When Cu substituting for Mg in MgHfSi2O7 (C2) (1 in 4) is calculated with HSE06, the calculated ε(lowest unoccupied) − ε(highest occupied) is 3.861 eV, the net spin magnetisation per cell is 1 μB and the largest atomic spin magnetic moment is 0.794 μB.
When As(Te) in Cd3Se2Te (P3m1, #156) (on 1 of 4 sublattice sites) is calculated with r²SCAN (remark: doubtful: the moment doesn't fit the electron count, so bands are partly filled on this k-mesh), the net spin magnetisation per cell is 0.555 μB and the largest atomic spin magnetic moment is 0.129 μB.
We ran LDA on W (Im-3m) and found that its atomic volume is 15.4 A^3/atom. When W (Im-3m) is measured, the volume is 15.85 Å³/atom (298 K, diffraction).
We ran HSEsol on Cd(Al) (site 2 of 3) in Be2Al3GaO8 (Pm, #6) (on 1 of 9 sublattice sites) and found that its calculated max. energy gap near EF is 3.455 eV, its calculated ε(lowest unoccupied) − ε(highest occupied) is 1.357 eV, its net spin magnetisation per cell is 1 μB and its largest atomic spin magnetic moment is 0.650 μB.
When the (100) facet of magnesium metasilicate (MgSiO3) (C2/m, #12) (18.9 Å slab) is calculated with PBE, the electron affinity is 3.31 eV.
When BaCaSn2O6 (Fm-3m) is calculated with rigid-ion Morse (force field), the bulk elastic modulus is 156 GPa.
When γ-TiCu (P4/nmm, #129) is calculated with PBEsol (remark: doubtful: it includes the strain energy of another functional's geometry), the ΔHf is -0.14 eV per atom. Experimentally, it has a formation enthalpy of -22.2 kJ/mol (powder, calorimetry).
We ran PBE on the (11-20) facet of RhCo (P-6m2, #187) (9.2 Å slab) (remark: doubtful: it includes the strain energy of another functional's geometry) and found that its surface energy is 2.55 J/m².
We ran r²SCAN on an atomically thin sheet of WMoS3Te (remark: doubtful) and found that its VBM depth below vacuum is 6.14 eV.
We ran PBEsol on the (010) facet of Sn2Ge3SeTe4 (Cm, #8) (6.3 Å slab) and found that its surface energy is 0.40 J/m².
We ran PBE on V(Co)^{0} in Cd3CoS4 (Amm2, #38) (supercell of 32 atoms) and found that its mean outward NN displacement Δr around the defect is 0.252 Å and its max. displacement of host atoms is 0.524 Å.
When As substituting for Ge (next to 4 Ge) in Ge3C (P-3m1) (1 in 24) is calculated with LDA, the density of electronic states g(E) within roughly 0.4 eV on either side of the Fermi level is 0.193 states/eV per atom.
When Se(Mo)^{0} in WMoSe4 (P-6m2, #187) (-1.2% biaxial (0001) strain, 24-atom supercell, elemental reference states) is calculated with PBE (remark: doubtful: it includes the strain energy of another functional's geometry), the E_form is 5.61 eV.
We ran PBEsol on the (11-20) facet of Cd5S3SeTe (R3m, #160) (6.4 Å slab) and found that its calculated band-gap energy is 1.55 eV.
We ran r²SCAN+SOC on the (001) surface of rock-salt HfN (Fm-3m) (9.1 Å film) and found that its density of electronic states g(E) within roughly 0.2 eV on either side of the Fermi level is 0.441 states/eV per atom.
We ran r²SCAN on the (010) facet of In2GaSb2As (Cm, #8) (4.5 Å slab) and found that its electron affinity is 3.74 eV.
When Bi(Si) in beta-trisilicon tetranitride (on 1 of 12 sublattice sites) is calculated with PBE (remark: doubtful), the energy of substitution is 8.00 eV.
When an atomically thin sheet of CaH4CdO4 (P2/m, #10) (thickness of 3 layers) is calculated with PBE+D3(BJ), the thickness d from the bottommost to the topmost atom is 13.69 Å and the mean layer spacing is 4.721 Å.
We ran PBE on the (11-20) surface of anti-CdCl2-type Cs2O (R-3m) (10.3 Å film) and found that its calculated min. direct gap is 0.825 eV. In experiments on bulk Cs2O (R-3m), the smallest direct gap is 2.2 eV (powder, 4.2 K, optical absorption).
When the (010) facet of calcium difluoride (CaF2) (Pnma, #62) (7.1 Å slab) is calculated with HSE06@PBE, the calculated band-gap energy is 8.66 eV. In the lab, bulk CaF2 (Fm-3m) shows a band gap of 11.8 eV.
We ran PBE on a neutral O vacancy in cubic CsO4Cl (F-43m) (24-atom cell, from the pure elements) and found that its E_form is 0.26 eV.
When the (11-20) surface of CdMnTe2 (P3m1) (4.5 Å film) is calculated with PBEsol (remark: not the ground state), the calculated band-gap energy is 0.78 eV. In experiments on bulk CdMnTe2 (alloy, F-43m), the band gap is 2.1 eV (293 K, optical absorption edge).
When a thin film exposing the (11-20) face of cadmium monosulfide (CdS) (around 8 angstroms thick, outermost sulfur swapped out for tellurium) is calculated with HSE06@PBE, the VBM depth below vacuum is 6.22 eV.
We ran PBE+D3(BJ) on As(Se) (site 2 of 4) in Ga2TeSe (P3m1, #156) (doped with 8.33% arsenic) and found that its lattice parameter a is 3.942 Å, its unit cell dimension c is 32.19 Å, its average distance from the impurity site to the 3 nearest atoms is 2.461 Å and its ΔV/V (per-atom volumes) is -0.768 %.
We ran PBEsol on bismuth antimonide (BiSb) (R3m, #160) and found that its lattice parameter a is 4.431 Å, its unit cell dimension c is 11.31 Å, its theoretical density is 8.569 g/cm³, its avg. NN distance rNN is 3.002 Å and its smallest interatomic separation is 3.002 Å. As measured, BiSb (R-3m) has a density of 8.392 g/cm³ (284.15 K, specific gravity of Bi-Sb alloy).
When a sheet of LuTaS2Se2 (Pm) (1 layer) is calculated with PET-OMat-S (machine-learned potential) (remark: doubtful: it includes the strain energy of another functional's geometry), the ΔHf is -1.24 eV per atom.
When the (001) facet of YSc2N3 (Cmcm, #63) (4.7 Å slab) is calculated with PBE, the VBM depth below vacuum is 3.12 eV.
When the (11-20) surface of ZnSiN2 (R3m) (4.6 Å film) is calculated with HSE06@PBE, the calculated min. direct gap is 2.698 eV.
We ran LDA on the (110) facet of InPbTe2 (P4/mmm, #123) (9.5 Å slab) (remark: doubtful: it includes the strain energy of another functional's geometry) and found that its surface energy is 0.34 J/m².
We ran HSE06@PBE on the (010) facet of GeSiO4 (Cmmm, #65) (9.2 Å slab) and found that its VBM depth below vacuum is 8.89 eV.
We ran r²SCAN+rVV10 on the (11-20) facet of RuPt (P-6m2, #187) (6.8 Å slab) and found that its work function φ is 5.09 eV.
When a thin film exposing the (001) face of Ta2NbGe6 (~14 Å slab cut parallel to {0001} of the hexagonal parent structure, with W occupying the outermost Ta sites) is calculated with PBE, the density of electronic states g(E) within roughly 0.2 eV on either side of the Fermi level is 0.524 states/eV per atom.